We ran TM on Mn2FeRh2CoAl2 in P-4m2, #115 and found that its net magnetic moment μ is 0.88 μB/atom.
We ran DFT-LDA on MnFe5Ga4 in P4/mmm and found that its net magnetic moment μ is 0.38 μB/atom.
When NbMo2CrN2 in P4mm, #99 (under biaxial strain of +3% in the (001) plane, other dimensions fixed) is calculated with r2SCAN-L, the net magnetic moment μ is 0.34 μB/atom.
Experiment gives Mn2NiSn (alloy, Fm-3m) a saturation moment per atom of 0.7 μB (3 K, SQUID M(H) extrapolated from 7 T to zero field). When Mn2NiSn in P4/mmm is calculated with HSE06 hybrid DFT, the net magnetic moment μ is 2.38 μB/atom.
We ran HSE06 hybrid DFT on IrCo5Ag2 in Amm2, #38 (+1% axial strain along [001] at fixed cross-section) and found that its net magnetic moment μ is 1.43 μB/atom.
We ran EV93 on InMn2Rh3 in P4/mmm (+1.6% uniaxial strain along [001], other dimensions held) and found that its net magnetic moment μ is 1.40 μB/atom.
We ran AM05 on Fe5Ga in P4/mmm, #123 (lattice fixed to that of Fe5Si) and found that its net magnetic moment μ is 1.90 μB/atom.
When FeAu in R-3m (spins alternating (11-20) planes) is calculated with GGA-PBEsol, the net magnetic moment μ is 0.00 μB/atom.
When Mn3Sn in Fm-3m, #225 (ε_[001] = -1.5%, uniaxial) is calculated with PBEsol+SOC (remark: not the ground state), the net magnetic moment μ is 1.71 μB/atom.
Experiment gives unstrained Ni (fcc, Fm-3m) a saturation moment per atom of 0.6 μB. When gamma-Ni (ε_[111] = +1.5%, uniaxial) is calculated with OFR2, the net magnetic moment μ is 0.67 μB/atom.
When Fe2Co4Si3Ge in Pmm2, #25 (+2% axial strain along [001] at fixed cross-section) is calculated with GGA-PBEsol, the net magnetic moment μ is 0.45 μB/atom.
We ran DFT-LDA on CoNiAgCu in Pmm2, #25 and found that its net magnetic moment μ is 0.46 μB/atom.
We ran r2SCAN meta-GGA on IrTl2PO8 in Cmmm and found that its net magnetic moment μ is 0.13 μB/atom.
When Nb3CrC2N2 in P3m1, #156 ((0001)-layered antiferromagnetic order) is calculated with v2-sregTM, the net magnetic moment μ is 0.00 μB/atom.
When ZrVPt2Se8 in P2/m, #10 is calculated with HSE06 hybrid DFT, the net magnetic moment μ is 0.10 μB/atom.
When unstrained Mn2CoGe (F-43m) is measured, the saturation moment per atom is 0.7475 μB (polycrystal, 5 K, SQUID). When Mn2CoGe in P4/mmm, #123 (under biaxial strain of +3% in the (001) plane, other dimensions fixed) is calculated with rVV10, the net magnetic moment μ is 1.39 μB/atom.
We ran HSEsol on Ba6Ni5O15 in R32, #155 and found that its net magnetic moment μ is 0.08 μB/atom.
When SrCu3Ge4O12 in Im-3, #204 (+2% biaxial strain parallel to (001)) is calculated with GGA-PBEsol, the net magnetic moment μ is 0.15 μB/atom.
When CoFeBi2O8 in Cmmm, #65 is calculated with GGA-PBEsol (remark: doubtful: the run may have ended in a false, metastable or unconverged electronic or spin state), the net magnetic moment μ is 0.35 μB/atom.
When UIr3B2 in P6/mmm, #191 is calculated with DFT-LDA, the net magnetic moment μ is 0.30 μB/atom.
When ScFeCr2O6 in R3, #146 is calculated with GGA-PBEsol (remark: not the ground state), the net magnetic moment μ is 1.03 μB/atom.
When CsUF6 in R-3 is calculated with HSE06 hybrid DFT, the net magnetic moment μ is 0.12 μB/atom.
We ran r2SCAN meta-GGA on Pt4NiCu3 in P4/mmm, #123 (ε_[100] = +3%, uniaxial) and found that its net magnetic moment μ is 0.24 μB/atom.
We ran r2SCAN+rVV10 on Sn2MnSe3S3 in Cm, #8 (+1% biaxial strain parallel to (001)) and found that its net magnetic moment μ is 0.33 μB/atom.